Computed values

Measurements on HfSe2 (1T, P-3m1) find a smallest direct gap of 2.02 eV (reflectivity). HSE12 predicts that HfSe2 in P63mc, No. 186 has a theoretical smallest direct gap of 2.511 eV.
vdW-DF2 gives SbSBr in C2/m, No. 12 (at 8 GPa) a lowest optical phonon at the zone centre (negative if imaginary) of 50.83 cm⁻¹.
PET-OMAD-S (machine-learned potential) gives Ga4AlSb5 in I-4m2, No. 119 an elastic constant C44 of 35.39 GPa, a Poisson's ratio (Hill average) of 0.266, a Vickers hardness (empirical estimate) of 4.037 GPa, a longitudinal speed of sound in a polycrystal of 3.976 km/s, a transverse speed of sound in a polycrystal of 2.245 km/s and an elastic Debye temperature of 243.0 K.
r²SCAN gives KNa2POS3 in Cm, No. 8 a static dielectric constant of 7.1.
LDA predicts that MgCd3Zn2Se6 in P3m1 (remark: doubtful: it includes the strain energy of another functional's geometry) has a formation energy of -0.66 eV/atom.
HSE06 predicts that CoSi2 in I4/mcm, No. 140 (at 6 GPa) has a density of states within about 0.2 eV of the Fermi level of 0.234 states/eV per atom.
rev-vdW-DF2 gives Pb4CdSTe4 in R3m, No. 160 (+3.6% shear strain between [11-20] and [1-100]) an energy relative to the unstrained cell of 2.116 meV/atom and a shear stress of 0.563 GPa.
rSCAN gives SnCd4S2Te3 in R3m, No. 160 a theoretical smallest direct gap of 0.618 eV.